Computed values

Formula & Space group & Functional & Result & experiment \\
\hline
tetragonal BaNi₂As₂ & - & DFT (PBEsol) & ρ 6.973 g cm⁻³; avg. NN distance rNN 2.538 Å; lattice parameter a 4.053 Å; cell length c 11.73 Å; ⟨d⟩ from the Ni site to its 4 NNs 2.329 Å & a = 4.141, c = 11.642 Å (single crystal, 295 K, single-crystal X-ray diffraction) \\
cubic LiPtAl₂ & No. 225 & DFT (PBEsol) & ρ 7.728 g cm⁻³; avg. NN distance rNN 2.614 Å; lattice parameter a 6.037 Å; ⟨d⟩ from the Al site to its 8 NNs 2.614 Å & a = 5.991 Å (diffraction) \\
face-centered cubic gold & - & DFT (PBEsol) & ρ 19.22 g cm⁻³; avg. NN distance rNN 2.887 Å; lattice parameter a 4.083 Å; ⟨d⟩ from the Au site to its 12 NNs 2.887 Å & density 19.3 g/cm³ (fc cubic, 293 K), a = 4.07 Å (cubic) \\
tetragonal ordered BaSe₀.₅S₀.₅ & No. 123 & DFT (PBEsol) & ρ 4.761 g cm⁻³; avg. NN distance rNN 3.228 Å; average distance d_avg from S to the 6 nearest atoms 3.228 Å; average distance d_avg from Se to the 6 nearest atoms 3.228 Å & - \\